hcp nickel by DFT-r2SCAN → atomic volume 10.6 Å³ per atom; vs measured: Ni (Fm-3m): volume 10.94 Å³/atom (293 K, diffraction)